DFT results

Crystal & Symmetry & Case & measured & Theory & Remark & Result \\
\hline
MgIr2Ga & P4/mmm & -0.75% (100) biaxial strain & - & r2SCAN+rVV10 & - & near-Fermi-level density of states (DOS, window half-width ≈ 0.2 eV) 0.244 states/eV per atom; Fermi velocity averaged over the Fermi surface 9.730 10⁵ m/s; strain energy 2.076 meV per atom; avg. in-plane stress (+ = tension) -3.183 GPa \\
W6GeSi2 & P-62m & - & - & TM & - & enthalpy of formation 0.00 eV per atom \\
2H-CuAlO2 & - & - & - & DD-RSH-CAM & - & calculated E_g^dir 5.076 eV \\
In3GaAl3P7 & R3m & - & - & GGA-PBEsol & - & atomic volume 22.4 Å3/atom \\
Tl3In2Cl2Br3 & Cm & +2.4% biaxial strain in the (001) plane, other dimensions held & - & RS-DDH & - & calculated E_g^dir 3.385 eV \\
Ca2HgGe & I4/mmm & - & - & r2SCANh & doubtful & atomic volume 25.3 Å3/atom \\
Mg2Y2HgAu3 & I4mm & - & - & TM & - & near-Fermi-level density of states (DOS, window half-width ≈ 0.2 eV) 0.546 states/eV per atom \\
Rb2CaThTe4 & P2/m & - & - & MACE-MPA-0 (machine-learned potential) & - & G_H 14.35 GPa; E_VRH 36.01 GPa; ν_H 0.254; isotropic aggregate V_P 2.979 km/s; shear sound speed (polycrystalline) 1.710 km/s; Debye temperature from elastic constants 164.9 K \\
Zr2Ti3MoC6 & P4/mmm & - & - & r2SCAN+SOC & - & enthalpy of formation -0.80 eV per atom \\
IrPd7 & Fm-3m & - & - & optB86b-vdW & - & atomic volume 14.8 Å3/atom \\
ScGaAlN3 & Imm2 & - & - & r²SCAN & - & hole effective mass m_h* harmonically averaged over directions 0.517 m_e \\
ordered W0.25Mo0.75C & Pmm2 & - & - & r²SCAN & - & room-temperature resistivity 9.5 uOhm cm \\
ordered HgS0.2Te0.8 & Imm2 & - & - & GGA-PBEsol & - & calculated band gap 0.00 eV \\
RbScS2 & P63/mmc & - & - & PET-OMAD-S+D3(BJ) (machine-learned potential) & - & κ_l,avg (300 K) 5.172 W/m·K; lattice thermal conductivity perpendicular to the c axis at 300 K 5.945 W/m·K; c-axis component of the lattice thermal conductivity tensor at 300 K 3.625 W/m·K; κ_l,avg (300 K, no isotope scattering) 5.208 W/m·K \\
ordered LaRuSi0.75Ge0.25 & I4mm & at 1.5 GPa & - & rev-vdW-DF2 & - & calculated band gap 0.00 eV \\
Cs3AuBr2 & I4/mmm & same cell size and shape as Cs3AuI2 & - & WC & - & calculated E_g^dir 2.994 eV \\
ordered LiGe2Sb2.5As0.5 & Cm & - & - & r2SCAN+SOC & - & atomic volume 28.2 Å3/atom \\
ZnPbF6 & R-3 & - & - & r²SCAN & - & lowest zone-center optical phonon frequency (negative if imaginary) 118.6 cm^-1 \\
ordered AlAs0.75Sb0.25 & P-4m2 & - & - & PET-OMAD-S (machine-learned potential) & - & compression modulus 61 GPa \\
LiIrS2 & P-3m1 & - & - & GGA-PBEsol & - & elastic stiffness constant C13 38.67 GPa; elastic stiffness constant C33 88.84 GPa; elastic stiffness constant C44 31.19 GPa; ν_H 0.262; isotropic aggregate V_P 4.459 km/s; shear sound speed (polycrystalline) 2.532 km/s \\
Pb2HfSe4 & I4/mmm & - & - & r²SCAN & - & lowest zone-center optical phonon frequency (negative if imaginary) -79.70 cm^-1 \\
Cr3N2 & R-3m & - & - & HSE & - & atomic volume 8.5 Å3/atom \\
PtPd2In & P4/mmm & - & - & WC & - & atomic volume 16.0 Å3/atom \\
cubic BaSnO3 & Pm-3m & - & volume = 13.87 Å³/atom (diffraction) & TPSS & - & atomic volume 14.4 Å3/atom \\
Ga6AlAsSb6 & Imm2 & under uniaxial strain of +1% in the [100] direction & - & PET-OMAD-S (machine-learned potential) & - & lowest zone-center optical phonon frequency (negative if imaginary) 36.83 cm^-1 \\
Fe2Ni2In & R-3m & - & - & GGA-PBEsol & without LO-TO splitting & top zone-centre optical mode 245 cm^-1 \\
CoBi & P63/mmc & - & - & LDA & - & Debye temperature from elastic constants 293.0 K \\
ordered InP0.5As0.25Sb0.25 & P3m1 & at 4 GPa & - & GGA-PBEsol & - & atomic volume 26.6 Å3/atom \\
Zr2NbAu & P4/mmm & - & - & WC & doubtful & Fermi velocity averaged over the Fermi surface 3.628 10⁵ m/s \\
ScPt2Zn3 & P6/mmm & +1% biaxial strain in the (0001) plane & - & HSE & - & near-Fermi-level density of states (DOS, window half-width ≈ 0.2 eV) 0.494 states/eV per atom; strain energy 1.880 meV per atom; avg. in-plane stress (+ = tension) 1.901 GPa \\
Br & P21/c & - & Br (Cmce): volume = 32.25 Å³/atom (80 K, diffraction) & rVV10 & - & atomic volume 31.4 Å3/atom \\
BSi2As & I-42d & at 4.5 GPa & - & HSE & - & lowest zone-center optical phonon frequency (negative if imaginary) 154.7 cm^-1 \\